In4NSb3 (space group I222) was studied in DFT-PBEsol, where its density equals 7.400 g/cm³, its mean distance to the nearest neighbour equals 2.526 Å, its lattice constant a equals 3.264 Å, its lattice constant b equals 7.755 Å, its lattice constant c equals 14.87 Å and its mean distance from the N site to its 6 nearest neighbours equals 2.601 Å.
Y4CGe2 (space group I4/mmm) was studied in DFT (r2SCAN), where its density equals 5.110 g/cm³, its mean distance to the nearest neighbour equals 2.577 Å, its lattice constant a equals 4.685 Å, its lattice constant c equals 15.19 Å and its mean distance from the Ge site to its 9 nearest neighbours equals 3.210 Å.
TaFe4Hg (space group F-43m, No. 216) was studied in DFT (r2SCAN), where its density equals 12.15 g/cm³, its mean distance to the nearest neighbour equals 2.572 Å, its lattice constant a equals 6.915 Å and its mean distance from the Hg site to its 16 nearest neighbours equals 2.900 Å.
Si6H16O4P2 (space group P-1, No. 2) was studied in rVV10, where its density equals 1.414 g/cm³, its mean distance to the nearest neighbour equals 1.406 Å, its lattice constant a equals 5.486 Å, its lattice constant b equals 6.756 Å, its lattice constant c equals 10.50 Å and its mean distance from the Si site to its 2 nearest neighbours equals 1.492 Å.
Within hybrid DFT (HSE06), thortveitite-type indium disilicate is found to have a density of 5.014 g/cm³, a mean distance to the nearest neighbour of 1.714 Å, a lattice constant a of 6.635 Å, a lattice constant b of 8.642 Å, a lattice constant c of 4.715 Å and a β of the conventional cell of 102.9 °. Experimentally, it has a density of 5112 kg/m³ and a = 6.626, b = 8.604, c = 4.707 Å (single crystal, 300 K, single-crystal X-ray diffraction, on the paper's own axes).
LiBiS (space group P2_1/m, No. 11) was studied in rev-vdW-DF2, where its density equals 5.615 g/cm³, its mean distance to the nearest neighbour equals 2.513 Å, its lattice constant a equals 4.589 Å, its lattice constant b equals 4.546 Å, its lattice constant c equals 7.031 Å and its β of the conventional cell equals 90.93 °.
Within DFT (r2SCAN), Pd5Si3 (space group Cmmm) is found to have a density of 9.001 g/cm³, a mean distance to the nearest neighbour of 2.509 Å, a lattice constant a of 6.913 Å, a lattice constant b of 8.439 Å, a lattice constant c of 3.899 Å and a mean distance from the Pd site to its first shell of neighbours of 2.750 Å.
ordered Hf0.25Ti0.75Al2 (space group Cm, No. 8) was studied in DFT (r2SCAN), where its density equals 4.607 g/cm³, its mean distance to the nearest neighbour equals 2.731 Å, its lattice constant a equals 7.883 Å, its lattice constant b equals 8.068 Å, its lattice constant c equals 6.407 Å and its β of the conventional cell equals 107.9 °.